{"formula": "CoIr2W", "sg": "Ama2", "xc": "HSE06", "heat of formation [eV atom⁻¹]": -0.07}
{"formula": "Al2Zr2Sc4SiC", "sg": "I4/mmm", "case": "-1.2% uniaxial strain parallel to [100]", "xc": "PET-OMat-S (machine-learned potential)", "atomic volume [Å3/atom]": 21.0}
{"formula": "InLuCl6", "sg": "C2/c", "xc": "rev-vdW-DF2", "⟨d_NN⟩ (Lu site, 6-fold coordination) [angstrom]": 2.591}
{"formula": "V2ZrSiC4", "sg": "P3m1", "case": "at the lattice parameters of ZrMo2SiC4", "xc": "MS2", "magnetization M [μB/atom]": 0.24}
{"formula": "GaNi9Sc2", "sg": "P4/mmm", "case": "+2.4% (001) biaxial strain, out-of-plane dimension fixed", "xc": "LDA", "remark": "doubtful", "E(ε) − E(0) [meV/atom]": 15.97, "mean biaxial stress (tension positive) [GPa]": 8.826}
{"formula": "MoNbO5", "sg": "Pmma", "xc": "r²SCAN", "DOS within ~0.4 eV of E_F [states/eV per atom]": 0.275}
{"formula": "Pb3Mg2Se2Te3", "sg": "R3m", "xc": "PET-OMat-S (machine-learned potential)", "heat of formation [eV atom⁻¹]": -0.64}
{"formula": "alpha′-FeCo", "xc": "r²SCAN", "magnetization M [μB/atom]": 2.41, "expt.": "saturation moment per atom = 2.35 μB (CsCl type (B2), atomically ordered)"}
{"formula": "Nb2TaCN2", "sg": "P-3m1", "xc": "r²SCAN", "a [angstrom]": 3.127, "cell length c [angstrom]": 7.747, "theoretical density [g/cm³]": 10.30, "average nearest-neighbor distance ⟨d_NN⟩ [angstrom]": 2.187}
{"formula": "Mg3BeS2Se2", "sg": "R3m", "case": "-2.25% (10-10) biaxial strain, out-of-plane dimension fixed", "xc": "HSE06", "computed minimum direct band gap [eV]": 3.693, "hole effective mass m_h* harmonically averaged over directions [m0]": 0.596, "E(ε) − E(0) [meV/atom]": 10.44, "mean biaxial stress (tension positive) [GPa]": -3.457}
{"formula": "ordered Al0.5In0.5Se", "sg": "R3m", "xc": "PET-OMAD-S (machine-learned potential)", "min. optical phonon freq. at Γ (imag. as negative) [cm⁻¹]": 41.08}
{"formula": "VPt7", "sg": "Fm-3m", "case": "at 8 GPa", "xc": "PBEsol", "remark": "doubtful", "magnetization M [μB/atom]": 0.14}
{"formula": "Pb4SSe2Te", "sg": "Imma", "case": "Imma-ordered, unlike-pair fraction 46%", "xc": "GFN1-xTB (tight binding)", "energy relative to the P2/m ordering [meV/atom]": 0.000}
{"formula": "ordered Ge1.5Si1.5C4", "sg": "R3m", "xc": "PBEsol", "remark": "doubtful", "average electron effective mass [m0]": 0.31}
{"formula": "Al6PtCo", "sg": "P-6m2", "xc": "SCAN", "DOS within ~0.2 eV of E_F [states/eV per atom]": 0.338}
{"formula": "Pb3Si13", "sg": "R3m", "case": "+3% uniaxial strain along [0001]", "xc": "r²SCAN", "computed bandgap [eV]": 0.00}
{"formula": "Co3RuWTi", "sg": "R3m", "xc": "PBEsol", "heat of formation [eV atom⁻¹]": -0.09}
{"formula": "Co4V3Si", "sg": "Pmmm", "xc": "LDA", "magnetization M [μB/atom]": 0.70}
{"formula": "Sb2Se2Te", "sg": "R-3m", "case": "at 0.5 GPa", "xc": "rVV10", "atomic volume [Å3/atom]": 29.7, "expt.": "Sb2Se2Te (R3m) at ambient pressure: volume = 28.79 Å³/atom (diffraction)"}
{"formula": "InCl3", "case": "sheet, at the lattice parameters of InBr3", "xc": "HSEsol", "E_vac − E_CBM [eV]": 4.51}
{"formula": "Mo5V3", "sg": "P4/mmm", "xc": "PET-OMat-S (machine-learned potential)", "min. optical phonon freq. at Γ (imag. as negative) [cm⁻¹]": 65.21}
{"formula": "Ga2TeS", "sg": "P4/mmm", "xc": "PBEsol", "DOS within ~0.2 eV of E_F [states/eV per atom]": 0.339, "Fermi-surface average of v_F [10⁵ m/s]": 9.068}
{"formula": "Sn6Ru5Fe", "sg": "C2/m", "xc": "r2SCAN+rVV10", "DOS within ~0.4 eV of E_F [states/eV per atom]": 0.599, "spin polarisation in the vicinity of the Fermi level [%]": -29.19, "maximum local spin moment [Bohr magnetons]": 2.983}
{"formula": "InCu6V", "sg": "P4/mmm", "case": "at the lattice parameters of VPd6In", "xc": "LDA", "magnetization M [μB/atom]": 0.27}
{"formula": "Au2Lu", "sg": "P6/mmm", "xc": "r²SCAN", "remark": "without LO-TO splitting", "highest-frequency Γ mode without LO–TO splitting [cm⁻¹]": 155}
{"formula": "ZnMn2CrO6", "sg": "R3", "xc": "HSE06", "maximum local spin moment [Bohr magnetons]": 3.600}
{"formula": "fluorite CaF2", "case": "(110)-plane biaxial strain: +1.5%", "xc": "PBEsol", "hole effective mass m_h* harmonically averaged over directions [m0]": 1.926, "E(ε) − E(0) [meV/atom]": 2.636, "mean biaxial stress (tension positive) [GPa]": 2.085}
{"formula": "PdSrP6", "sg": "C2/m", "xc": "PET-OMat-S (machine-learned potential)", "compression modulus [GPa]": 39}
{"formula": "W4VGe3", "sg": "I4/mcm", "case": "(001)-plane biaxial strain: -1.5%", "xc": "PBEsol", "E(ε) − E(0) [meV/atom]": 10.67, "mean biaxial stress (tension positive) [GPa]": -7.845}
{"formula": "Sc2Sb2Se3Te3", "sg": "Pm", "case": "at 1 GPa", "xc": "HSEsol", "computed bandgap [eV]": 0.61}
{"formula": "CoFe2Mn", "sg": "I4/mmm", "xc": "LDA", "remark": "doubtful: the run may have ended in a false, metastable or unconverged electronic or spin state", "DOS within ~0.2 eV of E_F [states/eV per atom]": 1.742, "Fermi-surface average of v_F [10⁵ m/s]": 2.713, "maximum local spin moment [Bohr magnetons]": 0.000}
{"formula": "Ag3Pt4W", "sg": "I4/mmm", "xc": "HSE06", "elastic constant C33 [GPa]": 232.1, "elastic constant C44 [GPa]": 83.22, "Poisson's ratio from the Hill-averaged bulk and shear moduli": 0.328, "longitudinal sound speed in the polycrystalline material [km s⁻¹]": 4.029, "polycrystalline transverse sound velocity [km s⁻¹]": 2.039, "θ_D from elastic constants [K]": 270.3}